| formula | space group | case | method | remark | valence band maximum below the vacuum level [eV] | experiment |
|---|---|---|---|---|---|---|
| t-BaSnF4 | - | two-dimensional (2D) nanosheet, 2-layer stack | revPBE+D3(BJ) | - | 5.54 | - |
| monoclinic Ga3Al2As2Sb3 | Cm | (010) surface plane, film 8.4 angstroms in thickness | DFT (LDA) | - | 4.96 | - |
| monoclinic AgAsO2 | C2 | (001) surface plane, film 18.9 angstroms in thickness | WC | - | 5.17 | - |
| orthorhombic Hg2ZnTe3 | Imm2 | (010) surface plane, film 6.9 angstroms in thickness | HSEsol | - | 5.60 | - |
| trigonal LiCaAlF6 | P312 | (11-20) surface plane, film 5.0 angstroms in thickness | DFT-PBEsol | - | 8.36 | - |
| tetragonal NaAg2SbS4 | I-42m | (100) surface plane, film 6.1 angstroms in thickness | HSE06@PBE | - | 5.96 | - |
| InB2N3 | R-3c | sheet, 3 layers | rev-vdW-DF2 | - | 5.62 | - |
| monoclinic TiIrBr6 | C2 | two-dimensional (2D) nanosheet, 1-layer | DFT-HSE06 | - | 6.68 | - |
| hexagonal GaS | P-6m2 | two-dimensional (2D) nanosheet, 1-layer | r2SCAN+D3(BJ) | - | 6.46 | GaS (P63/mmc): ionisation energy 6.5 eV (ultraviolet photoemission in ultrahigh vacuum) |
| theta-Al2O3 | - | (001) surface plane, film 22.0 angstroms in thickness | DFT-PBE | - | 6.55 | - |
| Sn2SeS3 | - | Vac_S (q = 0) in a sheet, calculated in a cell of 36 atoms | HSE06@PBE | doubtful | 6.09 | - |
| rock-salt CsF | Fm-3m | (110) surface, 12.8 Å film | DFT-PBEsol | - | 5.17 | - |
| monoclinic YTaO4 | P2_1 | (100) surface plane, film 5.2 angstroms in thickness | DFT-PBE | - | 6.73 | - |
| monoclinic SnSi2N4 | P2_1/m | (010) surface plane, film 6.1 angstroms in thickness | PBEsol+D3(BJ) | - | 5.76 | - |
| tetragonal SnS2 | I-42d | (110) surface plane, film 6.1 angstroms in thickness | DFT-PBE | - | 6.47 | SnS2 (P-3m1): ionisation energy 6.44 eV (single crystal, 300 K, slight surface contamination, possible band bending, XPS) |
| Rb2CO3 | P63/mcm | (10-11) surface, 6.1 Å film | PBE0@PBE | - | 4.93 | - |